2H-SiC in P63mc, at 20 GPa
functional: GFN1-xTB (tight binding)
volume per atom: 10 Å³ per atom
observed: SiC (P63mc) at ambient pressure: volume 10.34 Å³/atom (diffraction)

greenockite (CdS), P = 4 GPa
functional: PBE+D4
volume per atom: 24 Å³ per atom
observed: CdS (P63mc) at ambient pressure: volume 25.12 Å³/atom (diffraction)

zincblende BeSe in F$\bar{4}$3m
functional: GGA-PBEsol
volume per atom: 17 Å³ per atom

delta-HfN, P = 3 GPa
functional: SevenNet-0 (machine-learned potential)
volume per atom: 12 Å³ per atom
observed: HfN (Fm-3m) at ambient pressure: volume 11.53 Å³/atom (diffraction)

Y$_4$SeS$_3$ in Pm$\bar{3}$m
functional: GGA-PBEsol
volume per atom: 21 Å³ per atom

Ga$_2$AlAs$_3$ in I$\bar{4}$m2, +2.25% axial strain in the [100] direction
functional: PET-MAD-S 1.6 (machine-learned potential)
volume per atom: 23 Å³ per atom

GaAl$_2$N$_3$ in I4/mmm, under biaxial strain of -0.75% in the (100) plane
functional: CHGNet 0.3.0 (machine-learned potential)
volume per atom: 9 Å³ per atom

TlO$_4$Cl in F$\bar{4}$3m
functional: MACE-MPA-0 (machine-learned potential)
volume per atom: 19 Å³ per atom
observed: volume 18.36 Å³/atom (diffraction)

Ru$_3$Ni in P$\bar{6}$m2
functional: DFT-LDA
volume per atom: 12 Å³ per atom

TiAg$_2$Al in P4mm
functional: WC
volume per atom: 16 Å³ per atom

hexagonal Laves phase ScOs$_2$
functional: PET-OMAD-S (machine-learned potential)
volume per atom: 16 Å³ per atom

LaIn$_3$ in Pm$\bar{3}$m, +4.5% axial strain in the [110] direction
functional: PBE+D3(BJ)
volume per atom: 27 Å³ per atom